ZnZr (space group Pm-3m) was studied in r2SCAN+rVV10, where its volumetric mass density equals 7.16 g/cm^3, its energy relative to competing phases equals -29 meV/atom, its atomization energy per atom equals 4.16 eV/atom and its electronic density of states at the Fermi level N(EF) equals 0.15 per eV per atom.
HfPS (space group P4/nmm) was studied in r2SCAN, where its volume equals 16.6 Å³ per atom.
Within HSE06, ZnTl2O2Cl4 (space group C2/m) is found to have a calculated direct band gap of 2.88 eV.
V2YLuO8 (space group I-4m2) was studied in r2SCAN, where its magnetic moment per atom equals 0.00 μB per atom.
As measured, CoSbS (Pbca) has a band gap of 0.62 eV (single crystal, 10 K, absorption edge in optical conductivity). Within r2SCAN+rVV10, costibite CoSbS is found to have a calculated energy gap of 0.00 eV.
HoNiBi (space group P4/nmm) (no spin) was studied in r2SCAN, where its volume equals 22.0 Å³ per atom.
Within r2SCAN, Ru3Sc2Y2H2 (space group I4/mmm) is found to have an E_f of -0.52 eV/atom.
Within r2SCAN+rVV10, the HgPd3H (100) surface (space group Pm-3m) is found to have a surface formation energy of 1.54 J m-2.